Simulation summary

CaSbO3 (space group R-3) / r2SCAN meta-GGA / calculated smallest direct gap: 2.410 eV
Kr (space group Im-3m, No. 229) / QSGW / calculated smallest direct gap: 12.51 eV / median energy of the optical transitions: 17.98 eV [measured: Kr (solid, Fm-3m): band gap 11.6 eV (single crystal)]
C12H28NiP2Se4 (space group P21/c, No. 14), at 4.5 GPa / DFT-LDA / calculated smallest direct gap: 0.874 eV
tetragonal scheelite BiO4V (space group I41/a, No. 88) / HSE06 hybrid DFT / calculated smallest direct gap: 3.475 eV / hole mass (harmonic mean over directions): 1.101 m_e
Pb2CdS3 (space group I4/mmm), +1.5% biaxial strain in the (110) plane, other dimensions held / DSH / calculated smallest direct gap: 1.684 eV
Pb4S6SeSn3 (space group Cm, No. 8), +2% uniaxial strain along [010] / r²SCAN+rVV10 / calculated smallest direct gap: 0.305 eV
ordered MoS0.5Se0.5Te (space group P3m1, No. 156) / evGW0@PBEsol / calculated smallest direct gap: 0.679 eV
RbYIn2Br6 (space group R3), +0.8% biaxial strain in the (10-10) plane / revPBE0 / calculated smallest direct gap: 4.974 eV
C4H7BrINTe2 (space group Cc, No. 9), +2% uniaxial strain along [001] / DFT-LDA / calculated smallest direct gap: 1.755 eV
O3S (space group P-421c, No. 114), at 1 GPa / HSE06+D3(BJ) / calculated smallest direct gap: 7.630 eV
Hf2PtS2Se4 (space group Cm, No. 8), -1% uniaxial strain along [001] / HSE06+D3(BJ) / calculated smallest direct gap: 1.645 eV
BaSb3 (space group P21/c, No. 14), at 2 GPa / r2SCAN meta-GGA / calculated smallest direct gap: 0.695 eV
As3RbZn4 (space group P4/mmm, No. 123), +0.5% biaxial strain in the (001) plane / HSE06 hybrid DFT / calculated smallest direct gap: 0.580 eV [measured: unstrained As3RbZn4 (P4/mmm): band gap 0.58 eV (polycrystal, Arrhenius fit of intrinsic resistivity above 595 K)]
ordered In0.4Al0.6As0.2P0.8 (space group R3m, No. 160), +1.6% biaxial strain in the (0001) plane / WC / calculated smallest direct gap: 1.178 eV
ordered PbS0.4Se0.2Te0.4 (space group I4mm, No. 107) / HSEsol / calculated smallest direct gap: 0.903 eV
CH4N2Se (space group P21212, No. 18), at 2 GPa / DD-r²SCANH / calculated smallest direct gap: 5.132 eV
PbHg3Te4 (space group I-42m) / PBE0 / calculated smallest direct gap: 2.011 eV
C2Cl4N3P (space group Cmcm, No. 63), at 0.5 GPa / DD-RSH-CAM / calculated smallest direct gap: 7.156 eV
Br2Cd (space group I-42d, No. 122) / GW (G0W0@r²SCAN) / calculated smallest direct gap: 4.809 eV [measured: Br2Cd (R-3m): band gap 4.5 eV]
Ga2S4Zn (space group Fd-3m, No. 227) / HSE06 hybrid DFT / calculated smallest direct gap: 2.542 eV / hole mass (harmonic mean over directions): 0.665 m_e
CdPb2SnTe4 (space group R3m, No. 160), -1.5% uniaxial strain along [0001], other dimensions held / HSE06 hybrid DFT (remark: doubtful: the cell may not be fully relaxed) / calculated smallest direct gap: 0.905 eV / energy relative to the unstrained cell: 1.741 meV/atom
ordered In0.2Ga0.8P0.4As0.6 (space group Imm2, No. 44), -3% uniaxial strain along [010] / DFT (PBEsol) / calculated smallest direct gap: 0.605 eV
Cd2Pb3S2Te3 (space group Cm, No. 8) / TM / calculated smallest direct gap: 1.018 eV
TlSrF3 (space group Pm-3m), on the lattice of TlYbF3 / DD-PBE0 / calculated smallest direct gap: 7.182 eV / median energy of the optical transitions: 11.80 eV